DFT results

- GdCo4B (space group P6/mmm): r2SCAN V/N 12.4 Å³/atom
- Hf1 Ir1 Li1 Pb1 (space group F-43m, #216): r2SCAN enthalpy of formation -0.55 eV atom⁻¹
- Fe1 Ni1 Se4 (space group P21/c, #14): r2SCAN crystallographic density D_x 6.95 g cm⁻³, E_coh 3.54 eV atom⁻¹
- Ir3 Sn7 (space group Im-3m, #229): PBE crystallographic density D_x 10.86 g cm⁻³, decomposition energy (negative if stable) 3 meV atom⁻¹, E_coh 4.66 eV atom⁻¹, DOS at the Fermi level 0.21 per eV per atom
- Ba1 Mn1 O2 (space group Cmce, #64): r2SCAN+U maximum local moment m_max 3.83 μB, μ_0M 0.00 T, E(lowest non-FM order) − E(FM) -183 meV per magnetic atom
- CsPtBr3 (space group Pm-3m): r2SCAN G 22 GPa, Young's modulus 57 GPa
- B19 AuCd: r2SCAN G 18 GPa, Young's modulus 51 GPa
- Ba2 C2 S1 (space group P4/nmm, #129): r2SCAN net magnetic moment μ 0.00 μ_B/atom
- Np3Ir2Ga9 (space group I4/mmm): r2SCAN enthalpy of formation -0.50 eV atom⁻¹
- Al3 Cl3 I12 La2 (space group P21, #4): r2SCAN enthalpy of formation -1.36 eV atom⁻¹
- Ag2PdBr6 (space group P-31m): HSEsol V/N 24.8 Å³/atom
- F2 Hg1 O4 Zr2 (space group Imm2, #44): r2SCANh net magnetic moment μ 0.00 μ_B/atom
- In1 N5 Y4 (space group R-3m, #166): r2SCAN V/N 14.2 Å³/atom
- Cl3 Rb1 Ti1 (space group Pm-3m, #221): r2SCAN+U+rVV10 (remark: the magnetic order is undecided) maximum local moment m_max 1.56 μB, μ_0M 0.00 T
- claudetite (arsenic trioxide) (space group P21/c, #14): r2SCAN+rVV10 V/N 15.3 Å³/atom [measured: volume = 16.34 Å³/atom (298 K, diffraction)]
- Yb6Ni3Al7O24 (space group I-43d): a learned potential, on a structure that the potential relaxed and DFT didn't equilibrium volume V_0 from ML force field relaxation only (no DFT relaxation) 10.66 Å³/atom, MLIP formation energy (MLIP-relaxed structure, no DFT relaxation) -3.109 eV atom⁻¹, machine-learned force field energy above the hull of competing phases (MLFF-optimised geometry, not optimised by DFT) 53 meV atom⁻¹
- Mn3 Na1 P4 Ru3 (space group P-6m2, #187): PBE crystallographic density D_x 6.89 g cm⁻³, decomposition energy (negative if stable) 43 meV atom⁻¹, E_coh 4.79 eV atom⁻¹, DOS at the Fermi level 0.47 per eV per atom
- Mg1 Ni1 O4 Si1 (space group Imma, #74): r2SCAN+U maximum local moment m_max 1.69 μB, μ_0M 0.00 T, E(lowest non-FM order) − E(FM) -7 meV per magnetic atom
- Ca1 Na2 O2 (space group Pbcn, #60): r2SCAN calculated minimum vertical gap between the valence and conduction bands 3.05 eV
- GaVF6 (space group R-3): r2SCAN+rVV10 (remark: the magnetic order is undecided) net magnetic moment μ 0.25 μ_B/atom
- KH3F4 (space group R-3c): r2SCAN net magnetic moment μ 0.00 μ_B/atom
- Na7 S13 Sb6 (space group C2/m, #12): r2SCAN+rVV10 crystallographic density D_x 3.76 g cm⁻³, decomposition energy (negative if stable) 52 meV atom⁻¹, E_coh 3.27 eV atom⁻¹, DOS at the Fermi level 0.27 per eV per atom
- Mn2CrF6 (space group P42/mnm), element: Cr: PBEsol+U+V (U and V by linear response) largest atomic magnetic moment from PBEsol+U+V 4.20 μB
- Br1 I4 Ta1 (space group Pmmn, #59): r2SCAN+D4 enthalpy of formation -0.59 eV atom⁻¹